AgCuF3 (P21/c) was studied in r²SCAN+U+rVV10, where its shear modulus equals 18 GPa and its modulus of elasticity equals 52 GPa.

MgNi2O4 (I41/amd) (double counting: following, bands: r2scan, kelvin: 600) was studied in r²SCAN+DMFT at 600 K, paramagnetic, where its max. long-lived local moment mz (DMFT, PM phase) equals 0.96 Bohr magnetons and its maximum instantaneous local moment along a single axis (DMFT) equals 1.29 Bohr magnetons.

CeCrN2 (Pnma) was studied in DFT (r2SCAN), where its K0 equals 191 GPa.

InAlN2 (Pna21) was studied in DFT (r2SCAN), where its magnetic moment equals 0.00 μB/atom.

Mg2ZnTe3 (Cc) was studied in G0W0 with the Wannier-Mott model (from r²SCAN) (remark: with the binding by the Wannier-Mott model), where its computed optical band gap (G0W0-BSE) equals 3.48 eV and its G0W0-BSE energy of the first direct exciton equals 3.48 eV.

Within DFT (PBEsol), TiCo7 (Fm-3m) is found to have a formation energy of -0.08 eV atom⁻¹.

MgZn3O4 (Cm) was studied in DD-r²SCANH with spin-orbit coupling, where its Eg^dir − Eg (DD-r2SCANH) equals 0.00 eV.

zinc-blende CdS was studied in hybrid DFT (HSE06), where its computed smallest direct band-gap energy Eg,dir equals 2.10 eV, its ρ_calc equals 4.70 g cm⁻³ and its E_hull (compound itself excluded from the hull) equals -429 meV/atom. Experiment gives it a band gap of 2.42 eV (sphalerite, 298 K) and a density of 4.82 g/cm³ (cubic).

Within DFT (r2SCAN), BaRuO4 (I41/a) is found to have a ρ_calc of 5.01 g cm⁻³, an E_hull (compound itself excluded from the hull) of 8 meV/atom and a cohesive energy of 5.09 eV atom⁻¹.

Within DFT (r2SCAN), Ni4AlGe3 (R3) is found to have a formation energy of -0.25 eV atom⁻¹.

Within DFT (r2SCAN), RbCoH3 (P63/mmc) is found to have a magnetic moment of 0.00 μB/atom.

Within HSEsol, Zr2CuSb3 (P-4m2) is found to have a formation energy of -0.60 eV atom⁻¹.

Within LAK, KZnP (P63/mmc) is found to have a mean atomic volume of 24.6 A^3/atom. Measurements on it find a volume of 24.48 Å³/atom (diffraction).

Within r²SCAN+rVV10, InAsTe3 (P21/m) (orbitals: As In Te) is found to have an energy cost of exfoliation per unit area (ΔE_exf) of 20.1 meV/Å², a proportion of arsenic s states at the top of the valence band of a free-standing single layer of 9 %, a relative As-p weight at the valence band edge of the isolated layer of 2 %, a proportion of indium s states at the top of the valence band of a free-standing single layer of 0.00 %, a relative In-p weight at the valence band edge of the isolated layer of 0.00 % and a proportion of tellurium s states at the top of the valence band of a free-standing single layer of 0.00 %.

Within PBEsol+DMFT at 600 K with a fixed double counting, paramagnetic, NdNiC2 (Amm2) (remark: 4f levels left out; 4f moments left out) is found to have a band gap of the paramagnetic state from DMFT of 0.0 eV, a DMFT quasiparticle mass enhancement m*/mb of 1.07, a coefficient of the T-linear electronic heat capacity per formula unit in DMFT of 4.8 mJ/(mol K²), a maximum instantaneous local moment along a single axis (DMFT) of 1.06 Bohr magnetons and a max. long-lived local moment mz (DMFT, PM phase) of 0.03 Bohr magnetons.

Within DFT (r2SCAN), NiV2S4 (C2/m) is found to have a shear modulus of 55 GPa and a modulus of elasticity of 134 GPa.

Within DFT (r2SCAN), BaMgPF (P4/nmm) is found to have a formation energy of -2.31 eV atom⁻¹.

The (10-12) surface of CaMg2As2 (P-3m1) was studied in DFT (r2SCAN), where its specific surface energy equals 0.80 J m⁻².

Within DFT (r2SCAN), the (100) surface of Na3SbTe3 (P213) is found to have a VBM depth below vacuum of 4.93 eV.

Within DFT (r2SCAN), CsCu4S3 (P4/mmm) is found to have a magnetic moment of 0.00 μB/atom.

Within DFT (r2SCAN), the (311) surface of NaCuS2 (Cccm) is found to have a specific surface energy of 0.21 J m⁻².

Within derived from diffusion Monte Carlo on cohesion (with LDA's fixed nodes) and from the RPA on formation and cohesion (on r²SCAN's orbitals), olivine-type Na2BeF4 is found to have a RPA underbinding in the cohesive energy of 0.18 eV atom⁻¹.

Li2Ta4O11 (R-3c) was studied in QSGW with the vertex, where its vertex-corrected QSGW band gap equals 6.33 eV and its minimum vertical gap Eg,dir at the vertex-corrected QSGW level equals 6.48 eV.

The (100) surface of SrCaSi (Pnma) was studied in DFT (r2SCAN), where its specific surface energy equals 0.69 J m⁻².